Al3Na3Sb4 in I-43d, cubic by r2SCAN meta-GGA => formation enthalpy -0.26 eV/atom
SnTlLi5 in R3m, rhombohedral by r2SCAN meta-GGA => formation enthalpy -0.37 eV/atom
Ni6FeMn in P4/mmm, tetragonal by r2SCAN meta-GGA => formation enthalpy -0.18 eV/atom
SiH3(NH2) in Cmc21 by r2SCAN+D4 => formation enthalpy -0.20 eV/atom
As4S4N2H6 in C2, monoclinic by r2SCAN+D4 => formation enthalpy -0.23 eV/atom
wurtzite MnTe in P6_3mc, hexagonal by r2SCAN+rVV10 => formation enthalpy -0.53 eV/atom [expt.: MnTe (P63/mmc): formation enthalpy -111.3 kJ/mol, or -0.5768 eV/atom (powder, 298 K, calorimetry)]
Na2GeVO5 in P4/nmm by r2SCAN+U => formation enthalpy -2.21 eV/atom
Al5Cu2Ce in Immm, orthorhombic by r2SCAN meta-GGA => formation enthalpy -0.40 eV/atom
Na2MnB2O5 in Aea2 by GGA-PBE => formation enthalpy -2.04 eV/atom
Fe2OBr2F in P-1, triclinic by r2SCAN+rVV10 => formation enthalpy -1.37 eV/atom
Ti2KICl4 in C2/m, monoclinic by r2SCAN+U => formation enthalpy -1.75 eV/atom
Sn3Ga2Ti15 in R3m, rhombohedral by GGA-PBE => formation enthalpy -0.29 eV/atom
Cu2Li10BN5 in P-3m1, trigonal by r2SCAN meta-GGA => formation enthalpy -0.53 eV/atom
CrZrB4 in Cmmm, orthorhombic, spin-unpolarized by GGA-PBE => formation enthalpy -0.71 eV/atom
KGe3AsS5 in P1, triclinic by r2SCAN+rVV10 => formation enthalpy -0.52 eV/atom
CdLuTlTe3 in Cmcm, orthorhombic by r2SCAN+rVV10 => formation enthalpy -0.91 eV/atom
TiCu2K2S4 in P4_2/mcm, tetragonal by r2SCAN+rVV10 => formation enthalpy -1.24 eV/atom
Li2BN2 in Immm, orthorhombic by r2SCAN meta-GGA => formation enthalpy -0.57 eV/atom
CoCeSi2 in Cmcm, orthorhombic by r2SCAN meta-GGA => formation enthalpy -0.73 eV/atom
HgAgK2Cl6 in P2_1/c, monoclinic by r2SCAN+rVV10 => formation enthalpy -1.38 eV/atom
CuScSe2 in P3m1 by r2SCAN+D4 => formation enthalpy -1.28 eV/atom
Fe8CeSi4 in I4/mmm, tetragonal by r2SCAN meta-GGA => formation enthalpy -0.24 eV/atom
cubic TcSrO3 by r2SCAN meta-GGA => formation enthalpy -2.42 eV/atom
NiCo3 in P6_3/mmc, hexagonal by GGA-PBE => formation enthalpy -0.03 eV/atom